First-principles data

Compound & Symmetry & Case & lab value & Method & Remark & Result \\
\hline
GeSb$_{2}$Te$_{4}$ & R3m & uniaxial strain ∥ [11-20]: +2% & - & rVV10 & - & E$_{strain}$ 2.003 meV/atom; σ (uniaxial, tension positive) 0.948 GPa \\
BeZn$_{3}$S$_{4}$ & P-43m & - & - & DFT (PBEsol) & - & bulk modulus B 83 GPa \\
MgCuAl & Imma & - & - & DFT (PBEsol) & - & average DOS within approximately ±0.2 eV of the Fermi level 0.249 states/eV per atom; isotropic shear modulus μ (Hill approximation) 56.59 GPa; isotropic Young's modulus in the Voigt–Reuss–Hill (VRH) scheme 140.0 GPa; directionally averaged bare plasma frequency 5.457 eV; orientation-averaged ρλ product 15.68 10⁻¹⁶ Ω m²; Poisson's ratio ν$_{H}$ in the Hill approximation 0.237 \\
Ir$_{5}$Co$_{3}$ & P4/mmm & - & - & DFT (PBEsol) & without LO-TO splitting & top zone-centre optical mode 275 cm-1 \\
RbNa$_{2}$LaI$_{6}$ & R3 & - & - & DFT (PBEsol) & - & calculated energy gap 3.20 eV \\
Ba2HgSOBr2 & Cm & - & - & optB88-vdW & doubtful: it includes the strain energy of another functional's geometry & enthalpy of mixing ΔH$_{mix}$ from the C2/m end members Ba$_{2}$HgO$_{2}$Br$_{2}$ and Ba$_{2}$HgS$_{2}$Br$_{2}$ 31.60 meV/atom \\
MgSc2Zn & P4mm & - & - & WC & - & formation energy per atom -0.13 eV per atom \\
Sr4Br3Cl5 & Pm & +1.8% shear strain between [100] and [010] & - & r2SCAN meta-GGA & - & E$_{strain}$ 0.315 meV/atom; τ 0.174 GPa \\
BaMgBiF & P4/nmm & (001) plane strained biaxially by -1% & unstrained BaMgBiF (LaOAgS-type (1111) tetragonal, P4/nmm): band gap 0.9 eV (powder, diffuse reflectance) & PBE0 & - & calculated energy gap 2.24 eV \\
ScTiCu4SiAl & P4/mmm & - & - & DFT-LDA & - & calculated energy gap 0.00 eV \\
L21 VNi$_{2}$Sn & - & - & - & DFT (PBEsol) & - & net spin moment 0.15 Bohr magnetons per atom \\
Sc$_{2}$Rh$_{2}$TeS & P-4m2 & - & - & PET-OMat-S (machine-learned potential) & - & largest normal-mode wavenumber at the simulation cell's Brillouin-zone center 275.6 cm-1; enthalpy of mixing ΔH$_{mix}$ from the F-43m end members ScRhTe and ScRhS 41.08 meV/atom \\
V$_{2}$CuSi & P4/mmm & - & - & r2SCAN meta-GGA & - & V/N 12.4 Å³ per atom \\
MgNb$_{2}$Ni$_{3}$ & P4/mmm & - & - & HSEsol & - & lowest optical-branch frequency at the BZ center (negative for an imaginary mode) 97.79 cm-1 \\
MnAu$_{2}$Ga & Fm-3m & - & - & r2SCAN meta-GGA & - & formation energy per atom -0.23 eV per atom \\
HfGeSi$_{2}$O$_{8}$ & Immm & - & - & r2SCAN meta-GGA & - & V/N 9.4 Å³ per atom \\